Computed values

Task: estimate the PBEsol result for LuAu₄ in #12.
Answer: DOS near EF (about ±0.4 eV) 0.249 states/eV per atom

Q: What does LDA give for BiGa₂AlN₄ in #82 (remark: doubtful: it includes the strain energy of another functional's geometry)?
A: The formation energy is -0.44 eV/atom.

Q: What does PET-OMat-S+D3(BJ) (machine-learned potential) give for Mo₃S₂Se₄ in #8?
A: The bulk modulus B is 55 GPa.

Q: What does r2SCAN give for Co₅Al₄ in #139?
A: The mass per unit volume is 6.056 g/cc, the ⟨dNN⟩ is 2.449 Å, the a-axis length is 7.667 Å, the c-axis length is 3.756 Å and the average Al-site bond length (12 nearest neighbors) is 2.634 Å.

Task: estimate the rMS-RPBEl result for NbMo₃C₄ in #42.
Answer: DOS near EF (about ±0.2 eV) 0.364 states/eV per atom

Task: estimate the RS-DDH result for TlNiAlF₆ in #149.
Answer: net magnetization 0.22 μ_B/atom

Task: estimate the OFR2 result for CrAu₅As in #123 (remark: not the ground state).
Answer: net magnetization 0.60 μ_B/atom

Task: estimate the r2SCAN+D3(BJ) result for InAs₇O₁₂ in #1.
Answer: conduction-band effective mass 1.64 m0

Task: estimate the LDA result for cubic PbZrO₃ in #221.
Answer: formation energy -2.68 eV/atom

Q: What does r2SCAN give for Zr₂PdSi₂ in #71 (+1% uniaxial strain along [010])?
A: The V/N is 17.1 Å³ per atom.

Task: estimate the PBEsol result for Ge₅Si₃C₆ in #8.
Answer: formation energy 0.44 eV/atom

Task: estimate the MS1 result for Nb₃In in #194.
Answer: DOS near EF (about ±0.2 eV) 1.200 states/eV per atom

Q: What does TM give for rock-salt SnTe (+1% uniaxial strain along [111])?
A: The V/N is 31.1 Å³ per atom.
Measurements on unstrained SnTe (Fm-3m) find a volume of 31.55 Å³/atom (diffraction).

Task: estimate the MS-PBEl result for Fe₆CoSi₇ in #123.
Answer: theoretical band gap 0.00 eV

Task: estimate the GW (G0W0 from HSE06) result for 2H-YCuO2 in P63/mmc (-2.4% biaxial strain in the (10-10) plane).
Answer: theoretical band gap 4.02 eV
As measured, unstrained YCuO2 (phase not stated) has an optical gap of 3.5 eV.

Q: What does TASK give for RbNa₂Cu₃P₂ in #166?
A: The conduction-band effective mass is 0.23 m0.

Task: estimate the LDA result for NiCo₅Ge₃ in #193 (at 6 GPa).
Answer: net magnetization 0.07 μ_B/atom

Task: estimate the PBEsol result for BiMoN₃ in #40 (+1% uniaxial strain along [100]).
Answer: theoretical smallest valence-to-conduction band gap at the same k-point 1.060 eV

Task: estimate the HSE06 result for Li₃AuI₄ in #38.
Answer: formation energy -1.09 eV/atom

Task: estimate the MACE-MPA-0+D3(BJ) (machine-learned potential) result for Ba2Ag2O2Se in Immm (remark: without LO-TO splitting).
Answer: maximum zone-center phonon frequency (no LO-TO splitting) 285 cm-1

Q: What does PBEsol give for CuInOTe in P4/nmm (remark: without LO-TO splitting)?
A: The maximum zone-center phonon frequency (no LO-TO splitting) is 514 cm-1.

Q: What does r2SCAN+SOC give for Ti₂Cu₂GeSiSb₂ in #115?
A: The formation energy is -0.28 eV/atom.

Task: estimate the TASK result for Ga4B3As7 in R3m.
Answer: theoretical smallest valence-to-conduction band gap at the same k-point 0.710 eV

Task: estimate the PBEsol+DMFT result for Ir3NiSi2 in P-4m2.
Answer: largest paramagnetic-state d-shell local moment at long times 0.078 μB, largest instantaneous d-electron local moment 0.999 μB and quasiparticle mass enhancement 1/Z 1.077

Q: What does rev-vdW-DF2 give for Al3Se4 in R-3m (on the lattice of In3Se4)?
A: The DOS near EF (about ±0.2 eV) is 0.199 states/eV per atom.

Task: estimate the rev-vdW-DF2 result for K₂HfBr₅I in #107 (remark: doubtful).
Answer: conduction-band effective mass 1.16 m0

Q: What does r2SCAN give for BaLaTi₂O₆ in #123 (at 15 GPa)?
A: The a-axis length is 3.883 Å, the c-axis length is 7.734 Å, the mass per unit volume is 6.664 g/cc, the ⟨dNN⟩ is 2.089 Å, the smallest first-neighbour distance of titanium is 1.921 Å and the longest Ti–neighbour distance in the first coordination sphere is 1.946 Å.

Task: estimate the PBEsol result for Sr₄Sn₃Si in #25 (on the lattice of Sr4Ga3Si).
Answer: DOS near EF (about ±0.2 eV) 0.488 states/eV per atom

Task: estimate the MACE-MPA-0 (machine-learned potential) result for Ca₂TeSe₂ in #139.
Answer: lowest zone-center optical phonon frequency (negative if imaginary) 41.37 cm-1

Task: estimate the PBEsol result for Hg₂GaBi₅ in #8.
Answer: formation energy 0.06 eV/atom

Task: estimate the MACE-MPA-0 (machine-learned potential) result for Cd7Se5Te2 in R3m (remark: without LO-TO splitting).
Answer: maximum zone-center phonon frequency (no LO-TO splitting) 179 cm-1

Task: estimate the PBEsol result for Ba₂LuBiAu₂Te₆ in #12.
Answer: theoretical smallest valence-to-conduction band gap at the same k-point 0.950 eV